crystal & space group & case & functional & remark & result & experiment \\
\hline
orthorhombic HfZrTa$_{2}$Si$_{4}$ & Pmmm, #47 & - & PET-MAD-S 1.6 (machine-learned potential) & - & lowest optical phonon at the zone centre (negative if imaginary) -81.42 cm⁻¹ & - \\
In5Sc3N8 & Cmm2 & - & GGA-PBEsol & - & density 5.679 g/cm³; mean distance to the nearest neighbour 2.121 Å; lattice constant a 6.995 Å; lattice constant b 7.000 Å; lattice constant c 9.804 Å; mean distance from the Sc site to its 4 nearest neighbours 2.095 Å & - \\
K2CO3 & P63/mmc & -1.5% uniaxial strain along [0001] & GGA-PBE & - & mean transverse strain 0.325 % & - \\
pyrochlore Y$_{2}$Pt$_{2}$O$_{7}$ & - & - & DFT-LDA & - & density 8.891 g/cm³; mean distance to the nearest neighbour 2.046 Å; lattice constant a 10.05 Å; mean distance from the Pt site to its 6 nearest neighbours 1.997 Å & - \\
Ta2WSi6 & C222 & - & GGA-PBE & - & formation energy -0.4 eV per atom & - \\
cubic PtMn$_{3}$ & Pm$\bar{3}$m, #221 & - & GGA-PBEsol & not the ground state & net magnetic moment 0.4 μB per atom & - \\
orthorhombic Ga$_{2}$AlAs$_{3}$ & Imm2, #44 & biaxially strained by +4.5% in the (001) plane & GFN1-xTB (tight binding) & - & volume 24 Å³ per atom & - \\
GaAlO3 & R-3c & - & r²SCAN & - & theoretical smallest direct gap 3.725 eV & GaAlO3 (alloy, R-3c): band gap = 6.45 eV (film, XPS energy-loss onset) \\